Calculated properties

[BEEF-vdW] gamma-Ge3N4 [Fd-3m]: B0 = 205 GPa [lab value: bulk modulus 295 GPa (γ, spinel, equation of state)]
[r2SCAN+D3] TeI4 [I41/amd]: mean atomic volume = 42.8 Å3/atom
[optB86b-vdW] chalcopyrite zinc tin arsenide [I-42d]: ΔHf = -0.17 eV atom⁻¹ [lab value: formation enthalpy -58.6 kJ/mol]
[DFT (r2SCAN)] S₄Tm₂Zn [Pnma]: mean atomic volume = 23.0 Å3/atom [lab value: volume 23.21 Å³/atom (diffraction)]
[rev-vdW-DF2] 1T-zirconium disulfide (remark: without LO-TO splitting): ω_max(Γ) = 320 1/cm [lab value: highest zone-centre phonon 335 cm⁻¹ (Raman at room temperature)]
[vdW-DF2] Bi₂Ca [Cmcm]: ΔHf = -0.48 eV atom⁻¹
[r2SCAN+D4] green phase BaCuO₅Sm₂: lattice constant a = 12.339 Å, b-axis length = 5.745 Å, unit-cell edge length c = 7.274 Å [lab value: a = 12.405, b = 5.744, c = 7.283 Å (diffraction, on the paper's own axes)]
[LAK] NaInSe2 [R-3m]: mean atomic volume = 24.7 Å3/atom [lab value: volume 23.79 Å³/atom (diffraction)]
[mTASK] ClMoNa₃O₄ [P4/nmm], on the r2SCAN structure: computed bandgap = 5.57 eV
[DD-r2SCANH with spin-orbit coupling] Ba₃GeS₅ [Pnma], on the r2SCAN+rVV10 structure: computed bandgap = 3.79 eV [lab value: band gap 3.0 eV (orthorhombic, single crystal)]
[HSEsol] BGO (bismuth germanate): elastic stiffness constant C33 = 124 GPa, elastic stiffness constant C44 = 46.0 GPa, elastic stiffness constant C66 = 46.0 GPa [lab value: C44 43.6 GPa (single crystal, 298 K)]
[AM05] indium antimonide-I: lattice constant a = 6.539 Å [lab value: a = 6.479 Å (298 K)]
[PBE0] B1 rubidium hydride: ΔHf = -0.20 eV atom⁻¹ [lab value: formation enthalpy -12 kcal/mol, or -0.26 eV/atom (rock-salt, 298 K)]
[vdW-DF2] potassium disilicate [Cc]: mean atomic volume = 15.9 Å3/atom [lab value: volume 15.15 Å³/atom (150 K, diffraction)]
[BLYP] bismuth oxyiodate [Pca2₁]: lattice constant a = 5.887 Å, b-axis length = 11.543 Å, unit-cell edge length c = 5.961 Å [lab value: a = 5.658, b = 11.039, c = 5.748 Å (296 K, diffraction, on the paper's own axes)]
[BLYP] hexagonal chromium monohydride [P6₃/mmc]: mean atomic volume = 7.0 Å3/atom